DFT (PBEsol) gives Sn₄Co₈VTi₃ in Pm3̄m a volume of 13.4 Å³ per atom. r2SCAN meta-GGA gives InAlO₃ in R3c a volume of 10.2 Å³ per atom. PET-OMat-S (machine-learned potential) gives SnGeSe₂S₂ in C2 a volume of 30.1 Å³ per atom. DFT (PBEsol) predicts that Ga₃InPAs₃ in Pm has a volume of 23.3 Å³ per atom. DFT (PBEsol) predicts that Al₂In₃P₂As₃ in Cm has a volume of 24.9 Å³ per atom. DFT (PBE) predicts that Zr₃MgSi₄ in Imm2 has a volume of 17.8 Å³ per atom. DFT (PBEsol) predicts that FeAuTe₂ in P3̄m1 (remark: doubtful) has a volume of 20.5 Å³ per atom. PET-OMat-S (machine-learned potential) predicts that ordered Cs₀.₅Li₀.₅Cl in P4/nmm has a volume of 29.5 Å³ per atom. DFT (PBEsol) predicts that GaLiSe₂ in P4̄m2 has a volume of 23.0 Å³ per atom. Measurements on GaLiSe2 (Pna21) find a volume of 22.98 Å³/atom (diffraction). PBE+D3(BJ) gives ordered Ga₀.₅Al₀.₅Sb in R3m a volume of 29.1 Å³ per atom. MACE-MPA-0+D3(BJ) (machine-learned potential) predicts that β-MgCl₂ in P3̄m1 has a volume of 22.2 Å³ per atom. In experiments on it, the volume is 22.68 Å³/atom (diffraction). MACE-MPA-0 (machine-learned potential) predicts that Al₂LuYO₆ in R32 has a volume of 10.2 Å³ per atom. revTPSS gives SnTiGe₄O₁₂ in C2 a volume of 13.3 Å³ per atom. PBE+D3(BJ) gives SnTaS₂Se₂ in Pm a volume of 23.0 Å³ per atom. PET-OMAD-S (machine-learned potential) gives GaAl₃Ta₂Sc₂Si₄ in C2 a volume of 16.0 Å³ per atom. DFT (PBE) predicts that Sc2InGaAl2N6 in C2 has a volume of 10.6 Å³ per atom. PBE+D3 predicts that BiRbK₂ in Fm3̄m has a volume of 41.3 Å³ per atom. rigid-ion Morse (force field) gives TiSiO₄ in P2₁ a volume of 20.0 Å³ per atom. DFT-LDA gives Co2NiSi6 in Immm a volume of 12.4 Å³ per atom. DFT (PBEsol) predicts that SrCdF4 in R-3m has a volume of 14.4 Å³ per atom. r2SCAN meta-GGA predicts that Cd₄SSeTe₂ in R3m has a volume of 31.1 Å³ per atom. DFT (PBEsol) gives ordered Si₀.₅Sn₀.₅ in Imm2 a volume of 26.7 Å³ per atom. PET-OMat-S (machine-learned potential) gives Hf₄C₃N in R3̄m a volume of 12.3 Å³ per atom. DFT (PBEsol) gives ReTe₂ in Pa3̄ a volume of 22.9 Å³ per atom.